CsCl-type BeCo
functional: DFT-PBEsol
volume per atom: 8.4 Å^3/atom
measured: volume = 8.85 Å³/atom (diffraction)

magnesium monoxide(001) in Fm-3m, #225, film thickness 12.6 Å
functional: PBE+D3
EA: 1.14 eV
measured: MgO (Fm-3m): electron affinity = 1.2 eV

TaNb$_3$(110) in Fm-3m, #225, film thickness 6.9 Å
functional: DFT-PBE
work function φ: 4.65 eV

HfZr$_2$N$_3$ in P-3m1, #164, O atom occupying a N lattice site (next to 6 Zr), 16.7% O-doped
functional: vdW-DF-cx
DOS within ~0.4 eV of E$_F$: 0.338 states/eV per atom

YAlSi(100) in Cmcm, #63, film thickness 8.0 Å
functional: DFT-PBEsol
avg. NN distance r$_{NN}$: 2.689 Å
distance between the top and bottom atomic planes of the slab: 6.035 Å
shortest interatomic distance d$_{min}$: 2.601 Å

palladium monoselenide(11-20) in P6$_3$/mmc, #194, film thickness 3.8 Å
functional: DFT-PBEsol
DOS within ~0.4 eV of E$_F$: 1.032 states/eV per atom

Mg$_2$Cd$_2$SeS$_3$ in Cm, #8
functional: DFT-PBEsol
conduction-band effective mass: 0.17 m₀

potassium bismuth disulfide(11-20) in R-3m, #166, film thickness 6.1 Å
functional: DFT (r2SCAN)
ionisation energy: 4.33 eV

Ca$_2$SbCl(11-20) in P3m1, #156, film thickness 9.2 Å
functional: DFT-PBEsol
surface energy γ: 0.50 J m⁻²

HfTa$_2$C$_3$(10-10) in P-3m1, #164, film thickness 8.3 Å
functional: revPBE
remark: doubtful: it includes the strain energy of another functional's geometry
surface energy γ: 3.68 J m⁻²

Ta$_2$VC$_3$ in C2/m, #12, Pb atom occupying a Ta lattice site, on 1 of 10 sublattice sites
functional: DFT (r2SCAN)
DOS within ~0.4 eV of E$_F$: 0.368 states/eV per atom

L12 LuGa$_3$(111), film thickness 7.3 Å
functional: MACE-MPA-0 (machine-learned potential)
surface energy γ: 0.91 J m⁻²

lanthanum pyrosilicate in P2$_1$/m, #11, Bi atom occupying a Si lattice site (site 2 of 2), 12.5% Bi-doped
functional: DFT (r2SCAN)
lattice parameter along the a axis: 5.159 Å
unit-cell edge length b: 8.784 Å
lattice parameter c: 7.599 Å
average distance from the dopant site to its 4 nearest neighbors: 2.083 Å
ΔV/V (per-atom volumes): 1.738 %

Sb$_2$STe$_2$ in R3m, #160, 2D sheet, 2-layer-thick film
functional: PBE+D3(BJ)
remark: doubtful
ionisation energy: 5.67 eV

InGaAsSb in P3m1, (11-20) surface, 4.3 Å film
functional: vdW-DF-cx
EA: 3.55 eV

In$_3$GaSb$_2$P$_2$ in Amm2, #38
functional: DFT-PBEsol
bulk modulus: 54 GPa

1T-titanium(IV) selenide in P-3m1, #164, 2D sheet, 3-layer-thick film
functional: DFT (LDA)
DOS within ~0.2 eV of E$_F$: 0.319 states/eV per atom

Mn2IrCoGe2 in P-6m2, (11-20) surface, 4.1 Å film
functional: DFT-PBEsol
avg. NN distance r$_{NN}$: 2.482 Å
distance between the top and bottom atomic planes of the slab: 2.442 Å
shortest interatomic distance d$_{min}$: 2.442 Å

WSSe in R3m, #160, 2D sheet, 2-layer-thick film
functional: PBEsol+D3(BJ)-ATM
cleaving energy: 0.81 J m⁻²

corundum-type dititanium trioxide in R-3c, #167
functional: DFT-PBEsol
lattice parameter along the a axis: 5.044 Å
lattice parameter c: 13.89 Å
crystallographic density D$_x$: 4.679 g/cm^3
avg. NN distance r$_{NN}$: 2.000 Å
shortest interatomic distance d$_{min}$: 2.000 Å
measured: a = 5.149, c = 13.642 Å (corundum, 298 K), density = 4.574 g/cm³ (corundum, 298 K, X-ray diffraction)

InGaPAs(010) in Cm, #8, film thickness 4.1 Å
functional: PBE+D3
remark: doubtful: it includes the strain energy of another functional's geometry
surface energy γ: 0.54 J m⁻²

CuTlSn$_2$P$_4$ in C2, #5
functional: DFT-PBEsol
volume per atom: 23.5 Å^3/atom

Ni$_2$In$_3$ in P-3m1, #164, Cd atom occupying an In lattice site (11-fold site), on 1 of 18 sublattice sites
functional: DFT-PBEsol
energy of substitution: 0.28 eV

Sc$_5$InN$_6$ in C2/m, #12
functional: hybrid DFT (HSE06)
calculated VBM–CBM gap: 1.66 eV

GeSi5N8 in I-4, neutral Si vacancy (site 2 of 2), 28-atom cell, from the pure elements
functional: AM05
remark: doubtful: it includes the strain energy of another functional's geometry
formation energy E$_f$: 10.36 eV

ordered GeS0.25Se0.25Te0.5 in P21/m, no. 11, two-dimensional crystal, 2L
functional: hybrid DFT (HSE06)
calculated VBM–CBM gap: 1.02 eV

RbAgHfTe3 in P21/m
functional: DFT-PBEsol
shortest interatomic distance d$_{min}$: 2.748 Å

Al3InGa4Sb8 in P1
functional: DFT-PBEsol
excess enthalpy over a mechanical mixture of Cm InGaSb$_2$ and Cm AlGaSb$_2$: 1.968 meV per atom

TaTi$_2$Se$_6$, P atom occupying a Se lattice site (next to 3 Ti) in a sheet, 5.56% P-doped
functional: r2SCAN+SOC
work function φ: 5.20 eV

FePd$_2$Ni$_4$ in C2/m, #12
functional: EAM (force field)
remark: without LO-TO splitting
highest phonon wavenumber at q = 0 (without LO–TO splitting): 273 cm^-1

Al$_4$PAs$_3$ in Cm, #8
functional: DFT-PBE
hole effective mass m$_h$* harmonically averaged over directions: 0.257 m₀
Hill-averaged shear modulus G$_H$: 41.58 GPa
VRH-averaged elastic modulus E: 104.4 GPa

YAl3P2N2 in Cm
functional: vdW-DF-C09
volume per atom: 16.5 Å^3/atom